First-principles data

| Compound | Symmetry | Functional | Average volume per atom [Å³/atom] | measured |
|---|---|---|---|---|
| La4 Th1 | P-3m1 | r²SCAN | 36 | - |
| Br6 Ge2 Ra1 | R32 | r²SCAN+rVV10 | 34 | - |
| yttrium(III) fluoride (YF3) | R-3c | r²SCAN | 21 | YF3 (Pnma): volume = 11.95 Å³/atom (diffraction) |
| Cl2 Sn2 Te1 | R-3m | r²SCAN+rVV10 | 30 | - |
| Bi1 Po1 Th1 | P4/nmm | r²SCAN+rVV10 | 33 | - |
| spinel cadmium indium selenide | - | r²SCAN+rVV10 | 26 | - |
| Ba3 Lu1 O9 Sb2 | C2/m | r²SCAN | 15 | - |
| Br3 I2 Ta1 | Pmmn | rev-vdW-DF2 | 40 | - |